DFT results

In8P3As5 (Pm), Pm order with 50% unlike pairs by LDA (remark: doubtful: it includes the strain energy of another functional's geometry) → ΔE relative to the Pm ordered structure (46% unlike pairs) -1.543 meV atom⁻¹
PbAg2GeS4 (Fmm2, orthorhombic) by PBE → computed band gap Eg 0.81 eV; vs observed: PbAg2GeS4 (orthorhombic, Ama2): band gap 1.68 eV
PbSiGe2 (P-4m2) by PBEsol → unit cell dimension a 4.146 Å, c 6.015 Å, crystallographic density Dx 6.110 g/cc, average distance from each atom to its closest neighbor 2.508 Å, d_min(Ge–first shell) 2.451 Å, distance from Ge to its farthest first-shell neighbor 2.682 Å
ordered CdSn0.5Ge0.5O3 (R3, rhombohedral) by PBE → crystallographic density Dx 7.162 g/cc, average distance from each atom to its closest neighbor 2.014 Å, unit cell dimension a 5.483 Å, c 13.68 Å, mean bond length between the Cd site and its 3 nearest neighbours 2.224 Å
cubic K3Bi (Fm-3m) by PBE → mean atomic volume 41.5 Å^3/atom; vs observed: K3Bi (P63/mmc): volume 45.17 Å³/atom (diffraction)
RuTiSr2O6 (I4/m, tetragonal), +1.6% (001) biaxial strain by PBEsol → unit cell dimension a 5.590 Å, c 7.716 Å, crystallographic density Dx 5.788 g/cc, average distance from each atom to its closest neighbor 2.109 Å
VPb2AlO6 (Amm2, orthorhombic) by PBEsol (remark: doubtful) → average electron effective mass 0.96 m₀
ordered Ge0.25Si0.75 (P3m1, trigonal), +2.4% (0001) biaxial strain by GLLB-SC → hole conductivity effective mass (directional harmonic mean) 0.204 m₀